At the r2SCAN level, Mo$_{2}$CH in R$\bar{3}$m shows a calculated VBM–CBM gap of 0.0 eV.

According to HSE06, Be$_{4}$HfN$_{4}$ in I4/m has a calculated VBM–CBM gap of 1.0 eV.

At the r2SCAN level, AcLa$_{2}$Po$_{3}$ in P$\bar{3}$m1 shows a calculated VBM–CBM gap of 0.0 eV.

According to r2SCAN+rVV10, In$_{4}$N$_{2}$O$_{11}$ in C2/c has a calculated VBM–CBM gap of 2.3 eV.

According to HSE06, InNaTe$_{2}$ in R$\bar{3}$m has a calculated VBM–CBM gap of 0.6 eV.

At the r2SCAN level, Ga4SiO8 in C2/m shows a calculated VBM–CBM gap of 3.4 eV.

According to HSE06, PClF4 in Cmcm has a calculated VBM–CBM gap of 7.4 eV.

According to r2SCAN+rVV10, α-NF3 in Pnma has a calculated VBM–CBM gap of 7.3 eV.

According to HSE06, As$_{4}$CdGa$_{6}$Se$_{4}$ in P$\bar{4}$2m has a calculated VBM–CBM gap of 1.5 eV.

Measurements on O21Se6Sr4V2 (Fdd2) find a band gap of 2.66 eV (powder, UV-vis diffuse reflectance). At the DD-RSH-CAM with spin-orbit coupling level, O$_{21}$Se$_{6}$Sr$_{4}$V$_{2}$ in Fdd2 shows a calculated VBM–CBM gap of 6.0 eV.

At the r2SCANh level, HI$_{2}$K in R$\bar{3}$m shows a calculated VBM–CBM gap of 5.0 eV.

At the HSE06 level, BeS$_{4}$Zn$_{3}$ in P$\bar{4}$3m shows a calculated VBM–CBM gap of 4.0 eV.